Calculated properties

According to r²SCAN+rVV10, K4PdPtAs4 (space group No. 12) has a net spin moment of 0.00 μB per atom.

According to r²SCAN+rVV10, the (321) surface of Zr3Ru4Bi (space group Im-3m) has a surface energy σ of 1.97 J m⁻².

At the DFT (r2SCAN) level, Li3AgZn2Ge2O8 (space group P-4) shows a mean atomic volume of 11.6 Å3/atom.

According to DFT (r2SCAN), Cu3Cr2IrO6 (space group No. 12) (remark: the magnetic order is undecided) has a net spin moment of 0.00 μB per atom.

According to r²SCAN+rVV10, the Al12C5S8(110) surface (space group No. 82) has a surface energy σ of 1.39 J m⁻².

At the r²SCAN+U level, manganous fluoride (space group No. 141) shows a rigidity modulus of 13 GPa and a modulus of elasticity of 37 GPa. As measured, MnF2 (P42/mnm) has a shear modulus of 30 GPa (single crystal, Voigt-Reuss-Hill average of measured single-crystal constants).

At the DFT (r2SCAN) level, YMgSiO4F (space group No. 15) shows a ΔHf of -3.51 eV atom⁻¹.

At the DFT (r2SCAN) level, AgNb2O6 (space group No. 23) shows a net spin moment of 0.00 μB per atom.

At the DFT (r2SCAN) level, Ti5Au4 (space group No. 139) shows a largest atom-resolved magnetic moment of 1.32 μ_B, a magnetic polarization J of 0.00 T, an absolute spin polarisation at the Fermi level of 0.00 % and a magnetic energy difference ΔE = E_other − EFM (lowest-energy other order) of -169 meV per magnetic atom.

At the DFT (r2SCAN) level, HfZrOs2Ir2Al2 (space group No. 115) shows a bulk modulus B of 238 GPa.

According to r²SCAN+rVV10, HgCd35Te28Se8 (space group P-4m2) has a net spin moment of 0.00 μB per atom.

At the hybrid DFT (HSE06) level, La2MgO4 (space group No. 129) shows a ΔHf of -3.24 eV atom⁻¹.

According to DFT (r2SCAN), Ag6SnF12 (space group No. 148) (remark: the magnetic order is undecided) has a largest atom-resolved magnetic moment of 0.22 μ_B, a magnetic polarization J of 0.08 T, an absolute spin polarisation at the Fermi level of 100 % and a magnetic energy difference ΔE = E_other − EFM (lowest-energy other order) of 4 meV per magnetic atom.

According to PET-MAD corrected by r²SCAN, by classical dynamics, Y2TeO6 (space group No. 136) (temperature: 1600) has a mean linear thermal expansion coefficient from 300 to 1600 K by molecular dynamics with a DFT-corrected potential of 4.2 ×10⁻⁶ K⁻¹.

According to r²SCAN+rVV10, RbPb12MoS14 (space group R-3) has a ρ of 7.07 g/cm³, a decomposition energy (negative if stable) of 49 meV/atom and a cohesive energy of the solid of 3.78 eV atom⁻¹.

At the DFT (r2SCAN) level, Tm2ZrN3 (space group No. 164) shows a bulk modulus B of 215 GPa.

According to r²SCAN+rVV10, against HSE06's band edges, tin substituting for antimony in antimony(III) bromide (space group No. 148) has a dopant acceptor ionization energy EA − EV of 1.47 eV and a depth of the defect's deepest level from the nearer band edge of 1.47 eV.

According to r²SCAN+rVV10, Ti5Sn2B8 (space group No. 164) has a ΔHf of -0.91 eV atom⁻¹.

According to DFT (r2SCAN), the (110) surface of LiCaBiMoO6 (space group Pna21) has a VBM depth below vacuum of 5.99 eV.

According to DFT (r2SCAN), Pd5Bi (space group No. 12) has an area-weighted mean surface energy from the Wulff construction of 1.21 J m⁻², a flatness of the equilibrium crystal shape of 1.02, a particle elongation (Gibbs–Wulff construction) of 1.02, a particle sphericity from the Wulff construction of 0.93 and a 5 nm particle formation energy of -0.035 eV atom⁻¹.

According to DFT (r2SCAN), Gd17BiO27 (space group No. 143) has a mean atomic volume of 15.4 Å3/atom.

According to r²SCAN+U, Ni5Al2O8 (space group No. 12) has a mean atomic volume of 9.3 Å3/atom.

At the a learned potential (on structures that it relaxed and DFT didn't) level, ZnAl2O4 spinel (space group Fd-3m) (ion: O, by: vacancy, directions: 1) shows a ML-potential V_O hopping barrier E_mig for the easiest percolating pathway of 1.41 eV.

According to DFT (r2SCAN), Cs2Zr10Se15 (space group P321) has a computed electronic band gap of 0.00 eV.

At the DFT (r2SCAN) level, Er3Rh2Ge3 (space group No. 63) shows a ρ of 9.90 g/cm³, a decomposition energy (negative if stable) of 5 meV/atom and a DOS at the Fermi level of 0.38 per eV per atom.

According to DFT (r2SCAN), the KLu2CuS4(131) surface (space group No. 63) has a surface energy σ of 0.64 J m⁻².

At the the study of a defect in HSE06 (on r²SCAN's structures) level, a tellurium vacancy in KCuTe (space group No. 194) shows a HSE06 donor charge transition level below the conduction band minimum of 1.58 eV, a HSE06 defect acceptor level above the VBM of 1.47 eV and a depth of the deepest anion vacancy level from the nearest band edge (HSE06) of 0.19 eV.

According to r²SCAN+rVV10, the (112) surface of CaMgSnS4 (space group Pnma) (remark: perhaps lowered by a distortion) has a surface energy σ of 0.65 J m⁻².

According to DFT (r2SCAN), the thorium monosilicide(010) surface (space group No. 63) has a work function φ of 2.68 eV.

According to DFT (r2SCAN), CaCrTeO6 (space group P-31c) has a bulk modulus B of 113 GPa.

At the G0W0 with spin-orbit coupling level, CsNbSe2 (space group No. 194) shows a computed electronic band gap of 0.58 eV.

At the r²SCAN+rVV10 level, the (1-10) surface of Ra2P2S6 (space group P-1) (remark: perhaps lowered by a distortion) shows a surface energy σ of 0.36 J m⁻².